We ran r²SCAN on orthorhombic Sb$_{2}$TiScO$_{6}$ [Pmm2, no. 25] (remark: doubtful: it includes the strain energy of another functional's geometry) and found that its enthalpy of formation is -2.3 eV/atom.
When orthorhombic InGaTe$_{2}$ [I222, no. 23] is calculated with GGA-PBE, the enthalpy of formation is -0.3 eV/atom.
When monoclinic In$_{3}$BN$_{4}$ [Pm, no. 6] is calculated with PET-OMat-S (machine-learned potential), the enthalpy of formation is 0.1 eV/atom.
When orthorhombic Cd$_{5}$SeTe$_{4}$ [Imm2, no. 44] is calculated with TPSS (remark: doubtful: it includes the strain energy of another functional's geometry), the enthalpy of formation is -0.4 eV/atom.
We ran GGA-PBEsol on GaAs [P63/mmc] and found that its enthalpy of formation is 0.0 eV/atom. As measured, GaAs (F-43m) has a formation enthalpy of -87.8 kJ/mol (at 298 K, by tin solution calorimetry).
When KAs4O6I [P6/mmm] is calculated with GGA-PBE, the enthalpy of formation is -1.3 eV/atom.
We ran GGA-PBE on tetragonal SrNi$_{4}$Ge$_{2}$ [I4/mcm, no. 140] and found that its enthalpy of formation is -0.3 eV/atom.
When rhombohedral Fe$_{2}$IrNi$_{2}$ [R$\bar{3}$m, no. 166] is calculated with LDA (remark: not the ground state; doubtful: it includes the strain energy of another functional's geometry), the enthalpy of formation is 0.1 eV/atom.
When rhombohedral AlNi$_{2}$Cu$_{2}$ [R$\bar{3}$m, no. 166] is calculated with r²SCAN (remark: doubtful: it includes the strain energy of another functional's geometry), the enthalpy of formation is -0.1 eV/atom.
We ran PET-OMat-S (machine-learned potential) on Sn3Ge [P3m1] and found that its enthalpy of formation is 0.0 eV/atom.
When tetragonal MnSn [P4/mmm, no. 123] is calculated with PET-OMat-S (machine-learned potential), the enthalpy of formation is 0.2 eV/atom.
When monoclinic SnGe$_{3}$ [Cm, no. 8] is calculated with GGA-PBEsol, the enthalpy of formation is 0.0 eV/atom.
When rhombohedral Sc$_{3}$AlO$_{6}$ [R3, no. 146] is calculated with r²SCAN, the enthalpy of formation is -3.7 eV/atom.
We ran PET-OMat-S (machine-learned potential) on TbAg2Ga [Fm-3m, cubic] and found that its enthalpy of formation is -0.3 eV/atom.
We ran PW91 on orthorhombic Zr$_{4}$O$_{7}$S [Pmm2, no. 25] (remark: doubtful: it includes the strain energy of another functional's geometry) and found that its enthalpy of formation is -3.2 eV/atom.
We ran GGA-PBEsol on hexagonal CsSr$_{2}$AsCl$_{2}$ [P$\bar{6}$m2, no. 187] and found that its enthalpy of formation is -1.7 eV/atom.
When monoclinic PtNiGeSi [Pm, no. 6] is calculated with GGA-PBE (remark: doubtful: it includes the strain energy of another functional's geometry), the enthalpy of formation is -0.4 eV/atom.
We ran rVV10 on trigonal Sn$_{2}$Re$_{2}$SeTe$_{7}$ [P3m1, no. 156] and found that its enthalpy of formation is 0.2 eV/atom.
When cubic perovskite SrTiO$_{3}$ is calculated with r2SCAN+rVV10, the enthalpy of formation is -3.5 eV/atom. In experiments on it, the formation enthalpy is -397 kcal/mol, or -3.44 eV/atom (perovskite, 298 K).
We ran GGA-PBE on cubic Mn$_{3}$RhN [Pm$\bar{3}$m, no. 221] (remark: doubtful: it includes the strain energy of another functional's geometry) and found that its enthalpy of formation is -0.1 eV/atom.
When monoclinic InGaAsSb [Pm, no. 6] is calculated with GGA-PBEsol, the enthalpy of formation is -0.1 eV/atom.
We ran MS2 on tetragonal HfRuPtSi$_{2}$ [I$\bar{4}$m2, no. 119] and found that its enthalpy of formation is -0.7 eV/atom.
When orthorhombic TiSiTe$_{2}$ [Pmm2, no. 25] is calculated with LDA (remark: doubtful: it includes the strain energy of another functional's geometry), the enthalpy of formation is -0.2 eV/atom.
When hexagonal CoAg [P$\bar{6}$m2, no. 187] is calculated with RPBE, the enthalpy of formation is 0.5 eV/atom.
When monoclinic Ga$_{4}$Al$_{2}$P$_{3}$As$_{3}$ [Pm, no. 6] is calculated with GGA-PBEsol, the enthalpy of formation is -0.4 eV/atom.
We ran SevenNet-0 (machine-learned potential) on orthorhombic AsSbO$_{4}$ [Pnna, no. 52] and found that its enthalpy of formation is -1.3 eV/atom.
We ran PET-OMat-S (machine-learned potential) on tetragonal TaNbRh$_{6}$ [P4/mmm, no. 123] and found that its enthalpy of formation is -0.6 eV/atom.
We ran GGA-PBEsol on orthorhombic RhIr$_{3}$O$_{8}$ [Cmmm, no. 65] (remark: doubtful: it includes the strain energy of another functional's geometry) and found that its enthalpy of formation is -0.9 eV/atom.
We ran rev-vdW-DF2 on tetragonal SnMgSe$_{2}$ [P4mm, no. 99] and found that its enthalpy of formation is -0.6 eV/atom.
We ran GGA-PBE on tetragonal Ni$_{4}$FePt$_{3}$ [I4/mmm, no. 139] (remark: doubtful: it includes the strain energy of another functional's geometry) and found that its enthalpy of formation is -0.1 eV/atom.
We ran GGA-PBE on Sr2HfZrO6 [C2/m] (remark: doubtful: it includes the strain energy of another functional's geometry) and found that its enthalpy of formation is -3.5 eV/atom.
When rhombohedral BiFeO$_{3}$ [R3m, no. 160] is calculated with TPSS (remark: doubtful: it includes the strain energy of another functional's geometry), the enthalpy of formation is -1.2 eV/atom.